{"formula": "L10 platinum manganese(101)", "xc": "r²SCAN", "surface energy [J/m2]": 1.76}
{"formula": "BaF8O2V2", "sg": "P6", "case": "no spin", "xc": "HSE06", "formation energy [eV/atom]": -3.15}
{"formula": "MoO6VY2", "sg": "R3", "xc": "r2SCAN+U", "largest atomic moment [μB]": 1.69, "magnetisation [T]": 0.00, "lead of parallel spins over the best other order [meV per magnetic atom]": -23}
{"formula": "MoN3Na3", "sg": "Cmc21", "xc": "diffusion Monte Carlo on cohesion (with LDA's fixed nodes)", "cohesive energy by diffusion Monte Carlo [eV per atom]": 3.77}
{"formula": "FeNi2Re", "sg": "P-1", "xc": "r²SCAN", "remark": "the magnetic order is undecided", "net magnetic moment [μB/atom]": 0.91}
{"formula": "CrGe2V", "sg": "Cm", "xc": "r²SCAN", "density [g/cm³]": 6.56, "energy above competing phases [meV/atom]": 63, "cohesive energy [eV/atom]": 4.09, "states at Fermi level [per eV per atom]": 0.39}
{"formula": "In3S8Ti2", "sg": "Imm2", "xc": "r²SCAN", "formation energy [eV/atom]": -1.07}
{"formula": "Cr4Pd(120)", "sg": "I4/m", "xc": "r2SCAN+rVV10", "surface energy [J/m2]": 2.43}
{"formula": "HNOSi", "sg": "P-62c", "xc": "HSE06", "theoretical least direct gap [eV]": 6.01}
{"formula": "Ac4Mn3NiO12", "sg": "I41/a", "xc": "r2SCAN+U", "volume [Å³/atom]": 12.4}
{"formula": "Ba5Sb3", "sg": "P63/mcm", "xc": "r2SCAN+rVV10", "density [g/cm³]": 5.14, "energy above competing phases [meV/atom]": -38, "cohesive energy [eV/atom]": 3.69, "measured": "density 5.25 g/cm³ (Mn5Si3 type, X-ray diffraction)"}
{"formula": "N2O7W", "sg": "P-1", "xc": "r2SCAN+rVV10", "formation energy [eV/atom]": -1.04}
{"formula": "NiSnV", "sg": "F-43m", "xc": "a learned potential, on a structure that the potential relaxed and DFT didn't", "volume by a learned potential, on a structure that it relaxed and DFT didn't [Å³ per atom]": 16.51, "formation energy by a learned potential, on a structure that it relaxed and DFT didn't [eV per atom]": -0.130, "energy above rivals by a learned potential, on a structure that it relaxed and DFT didn't [meV per atom]": 136}
{"formula": "BaMgO6SrW", "sg": "F-43m", "xc": "HSE06", "theoretical band gap [eV]": 4.33}
{"formula": "ordered LiBa3.5Sr0.5MnWTeO12", "sg": "R3m", "xc": "r2SCAN+U", "largest atomic moment [μB]": 4.19, "magnetisation [T]": 0.00, "lead of parallel spins over the best other order [meV per magnetic atom]": -8}
{"formula": "Ge3As2Se3", "sg": "R3m", "xc": "r2SCAN+rVV10", "density [g/cm³]": 5.44, "energy above competing phases [meV/atom]": 76, "cohesive energy [eV/atom]": 3.44, "states at Fermi level [per eV per atom]": 0.05}
{"formula": "O5Ti2Zr", "sg": "C2/m", "xc": "r2SCAN+U", "density [g/cm³]": 4.49, "energy above competing phases [meV/atom]": 115}
{"formula": "C3Ta4(110)", "sg": "P4122", "xc": "r²SCAN", "surface energy [J/m2]": 2.12}
{"formula": "LaAlO3", "sg": "R-3", "xc": "r²SCAN", "formation energy [eV/atom]": -3.31, "measured": "LaAlO3 (perovskite, R-3c): formation enthalpy -1801.6 kJ/mol (298 K)"}
{"formula": "DyFe8Mo4", "sg": "I4/mmm", "xc": "r²SCAN", "remark": "4f levels left out", "theoretical band gap [eV]": 0.00}
{"formula": "CaMoO3", "sg": "Cmcm", "xc": "r2SCAN+U", "volume [Å³/atom]": 13.1, "measured": "CaMoO3 (Pnma): volume 11.84 Å³/atom (diffraction)"}
{"formula": "KCrSb", "sg": "P4/nmm", "xc": "r2SCAN+rVV10", "density [g/cm³]": 3.99, "energy above competing phases [meV/atom]": 68, "cohesive energy [eV/atom]": 2.80, "states at Fermi level [per eV per atom]": 0.44}
{"formula": "ZrAg4As3", "sg": "P21/m", "xc": "r2SCAN+rVV10", "density [g/cm³]": 8.44, "energy above competing phases [meV/atom]": 61, "cohesive energy [eV/atom]": 3.79, "states at Fermi level [per eV per atom]": 0.28}
{"formula": "Fe2Pd3Zn", "sg": "Cmmm", "xc": "r²SCAN", "shear modulus [GPa]": 63, "Young's modulus [GPa]": 168}